DFT results

Ag2CdS2Se2Si [C2, no. 5] by r2SCAN+rVV10 → mean atomic volume 23 A^3/atom
two-layer pseudowollastonite (CaO3Si) by r2SCAN0 → mean atomic volume 13 A^3/atom [experiment: volume 13.27 Å³/atom (diffraction)]